PBE predicts that the (100) LaRhSi3 surface (space group I4mm, tetragonal) (10.6 Å film) has a theoretical energy band gap of 0.0 eV. In experiments on bulk LaRhSi3 (I4mm), the band gap is 0 eV (a metal, no gap).